Fr2SeBr6 [Fm-3m]
functional: r2SCAN+rVV10
formation energy per atom: -1.08 eV/atom

Ba3In2S5Cl2 [I4/mmm]
functional: r2SCAN+rVV10
formation energy per atom: -1.82 eV/atom

NaFeAlH6 [F-43m, #216]
functional: DFT-PBE
formation energy per atom: -0.07 eV/atom

NaUAsO6 [P312, #149]
functional: DFT (r2SCAN)
formation energy per atom: -2.20 eV/atom

CsCl-type LiHg [Pm-3m]
functional: DFT (r2SCAN)
formation energy per atom: -0.38 eV/atom
lab value: formation enthalpy = -87 kJ/mol (291 K, thermochemical data quoted from Bichowsky and Rossini)

Ta2Os3Si [P63/mmc]
functional: DFT (r2SCAN)
formation energy per atom: -0.25 eV/atom

Be2Al2O5 [C2/m, #12]
functional: r2SCAN0
formation energy per atom: -3.20 eV/atom

BaTeO3 [P21/m, #11]
functional: hybrid DFT (HSE06)
formation energy per atom: -1.95 eV/atom

ScBeSi [P-6m2]
functional: DFT (r2SCAN)
formation energy per atom: -0.63 eV/atom

FeCo3 [Pm-3m, #221]
functional: DFT-PBE
formation energy per atom: 0.01 eV/atom

Na2CuFe3O8 [P1, #1]
functional: DFT (r2SCAN)
formation energy per atom: -1.42 eV/atom

RbNiO2 [C2/m]
functional: r2SCAN+rVV10
formation energy per atom: -1.34 eV/atom

MnH2BO3(OH) [P21, #4]
functional: DFT-PBE
formation energy per atom: -1.49 eV/atom

Fe4Ni5Ge3 [P4/mmm, #123]
functional: DFT (r2SCAN)
formation energy per atom: -0.15 eV/atom

Bi2Sb2Te3 [R-3m, #166]
functional: DFT-PBE
formation energy per atom: -0.17 eV/atom

CoBeB [P-62m, #189], no spin
functional: DFT (r2SCAN)
formation energy per atom: -0.22 eV/atom

CsGaBr3 [Fm-3m, #225]
functional: r2SCAN+rVV10
formation energy per atom: -1.33 eV/atom

Cs2BaHgCl6 [Fm-3m]
functional: r2SCAN+rVV10
formation energy per atom: -2.06 eV/atom

cubic CsCdBr3
functional: HSEsol
formation energy per atom: -1.40 eV/atom
lab value: CsCdBr3 (P63/mmc): formation enthalpy = -743 kJ/mol (powder, 298.1 K, solution calorimetry)

β-PtO2
functional: r2SCAN+rVV10
formation energy per atom: -0.67 eV/atom
lab value: PtO2 (phase not stated): formation enthalpy = -134 kJ/mol (298 K)

RbKAu2S6 [C2]
functional: r2SCAN+rVV10
formation energy per atom: -0.51 eV/atom

K2V2O5 [Fdd2, #43]
functional: DFT (r2SCAN)
formation energy per atom: -2.39 eV/atom

K2ZrF6 [Fm-3m, #225]
functional: hybrid DFT (HSE06)
formation energy per atom: -3.48 eV/atom

Ba2BeBiN [P21/m]
functional: r2SCAN+rVV10
formation energy per atom: -0.99 eV/atom